ordered Li3Pb2Ta0.5Nb0.5N4 in C2, No. 5 by rMGGAC -> calculated minimum direct band gap 2.091 eV
Pb3Mg2Se5 in R-3m, +2% biaxial strain in the (11-20) plane, other dimensions held by hybrid DFT (HSE06) -> calculated minimum direct band gap 1.178 eV, ΔE vs. the undeformed cell 7.856 meV/atom, avg. in-plane stress (+ = tension) 2.380 GPa
ordered Mg0.4Hg0.6S0.2Se0.8 in R3m, No. 160 by hybrid DFT (HSE06) -> calculated minimum direct band gap 0.770 eV
Cs6F2O8STe in F-43m, No. 216, biaxially strained by +1.5% in the (111) plane by hybrid DFT (HSE06) -> calculated minimum direct band gap 4.116 eV, ΔE vs. the undeformed cell 1.082 meV/atom, avg. in-plane stress (+ = tension) 0.575 GPa
CsF6HgSc in P312, No. 149 by DFT (LDA) -> calculated minimum direct band gap 3.365 eV
Ba2Lu2O5 in Ima2, +1.5% biaxial strain in the (100) plane by hybrid DFT (HSE06) -> calculated minimum direct band gap 3.903 eV
Cu3VO4 in I-42m by DFT-PBEsol (remark: doubtful: the gap is so narrow that the bands may be crossed or inverted) -> calculated minimum direct band gap 0.227 eV; vs measured: optical gap 1.17 eV (roughly, at an unstated temperature, by diffuse reflectance, on a powder)
Be4SeTe4Zn in Imm2, No. 44 by hybrid DFT (HSE06) -> calculated minimum direct band gap 2.479 eV
orthorhombic calcium zirconate, 12 GPa by evGW0@r²SCAN -> calculated minimum direct band gap 6.234 eV
In2MgO6Sn in P-3m1, No. 164, using the MgGa2SnO6 cell parameters by SCAN0 -> calculated minimum direct band gap 3.348 eV, median energy of optical transitions 11.46 eV
As3LiO8 in C2/m, No. 12 by hybrid DFT (HSE06) -> calculated minimum direct band gap 3.172 eV
F3Ge3NO4 in R3, No. 146 by hybrid DFT (HSE06) -> calculated minimum direct band gap 2.982 eV
La3O4At in P4/mmm by LC-ωPBE -> calculated minimum direct band gap 9.043 eV, median energy of optical transitions 14.41 eV
InGa3Al4Sb8 in R3m by hybrid DFT (HSE06) -> calculated minimum direct band gap 0.908 eV
AlGaO3 in C2/c, No. 15 by hybrid DFT (HSE06) -> calculated minimum direct band gap 5.115 eV; vs measured: AlGaO3 (alloy, R-3c): band gap 6.45 eV (film, XPS energy-loss onset)
carbon disulfide in Cmce, No. 64 by DD-r²SCANH -> calculated minimum direct band gap 5.850 eV
Ba4SrPbN2Bi2 in Cmmm by HSE12 -> calculated minimum direct band gap 0.645 eV
BiCl6InRb2 in R3, No. 146 by DD-r²SCANH -> calculated minimum direct band gap 3.950 eV
C6H11NSe5 in P1, No. 1, 8 GPa by r²SCAN+D3(BJ)-ATM -> calculated minimum direct band gap 1.369 eV
GaHgSbTe in R3m, No. 160 by hybrid DFT (HSE06) -> calculated minimum direct band gap 0.195 eV
β-PbO in Pbcm, at 3 GPa by rev-vdW-DF2 -> calculated minimum direct band gap 1.945 eV; vs measured: PbO (P4/nmm) at ambient pressure: smallest direct gap 2.84 eV (300 K, optical absorption)
O8Sb2Sr3 in R-3m, No. 166, biaxially strained by +1% in the (0001) plane by hybrid DFT (HSE06) -> calculated minimum direct band gap 4.439 eV
Ba2S5Y2 in Ima2, No. 46 by B3LYP -> calculated minimum direct band gap 3.369 eV
layered perovskite strontium pyroniobate in Cmc2_1, No. 36 by hybrid DFT (HSE06) -> calculated minimum direct band gap 4.355 eV; vs measured: optical gap 3.87 eV (at an unstated temperature, by diffuse reflectance, on a powder)
double perovskite La2LiO6Ta, 3 GPa by vdW-DF-C09 -> calculated minimum direct band gap 4.029 eV
LiH4PCO3 in P2_1/c, No. 14, +2.4% [010] uniaxial strain by r²SCANh -> calculated minimum direct band gap 7.503 eV
C6H8N10O10 in P-1, No. 2, 1.5 GPa by r²SCAN+D3(BJ) -> calculated minimum direct band gap 2.496 eV
C6H8Tl2O4 in P-1 by DFT (LDA) -> calculated minimum direct band gap 3.111 eV
18R-tin diselenide, 2 GPa by LDA (VWN) -> calculated minimum direct band gap 0.662 eV; vs measured: SnSe2 (CdI2 type (C6), P-3m1) at ambient pressure: smallest direct gap 1.62 eV (direct transition, optical absorption)
Hg3Zn3S4Se2 in P3m1, +0.75% uniaxial strain along [11-20] by SOGGA11 -> calculated minimum direct band gap 0.705 eV
BaBiHZn in P3m1, No. 156 by HSEsol -> calculated minimum direct band gap 1.061 eV
wadsleyite-type zinc silicate, biaxially strained by -3% in the (001) plane by DFT (r2SCAN) -> calculated minimum direct band gap 3.200 eV; vs measured: unstrained Zn2SiO4 (willemite, R-3): band gap 5.4 eV